aluminum nitride (space group F4̄3m), (110) surface plane, 4.6 Å thin film
functional: PBE+D3
theoretical minimum direct energy gap: 2.047 eV
observed: AlN (F-43m): smallest direct gap = 5.93 eV (film, spectroscopic ellipsometry)

ordered Sc₀.₅In₀.₅N, (112̄0) thin film, ca. 7 Å thick, outermost scandium exchanged for yttrium
functional: HSE06 hybrid DFT
theoretical minimum direct energy gap: 2.205 eV

CuPt-ordered Ga₀.₅Al₀.₅As, (112̄0) surface plane, 6.0 Å thin film
functional: HSE06@PBE
theoretical minimum direct energy gap: 1.009 eV

TaNbO5 (space group Cm), (010) surface, 7.7 Å film
functional: PBE0@PBE
theoretical minimum direct energy gap: 5.720 eV

polar orthorhombic zirconia, (100) surface plane, 5.3 Å thin film
functional: DFT-LDA
theoretical minimum direct energy gap: 3.588 eV
observed: bulk ZrO2 (monoclinic, P21/c): smallest direct gap = 5.3 eV (electron energy loss spectroscopy)

ordered In₀.₆Al₀.₄As (space group Imm2), (100) surface plane, 4.2 Å thin film
functional: HSE06@PBE
theoretical minimum direct energy gap: 2.230 eV

ordered Sn₀.₅Ge₀.₅O₂ (space group I4₁md), (110) surface plane, 9.2 Å thin film
functional: HSE06@PBE
theoretical minimum direct energy gap: 3.377 eV

PbSn₂SeTe₂ (space group P3m1), (112̄0) surface plane, 6.6 Å thin film
functional: RPBE
theoretical minimum direct energy gap: 0.577 eV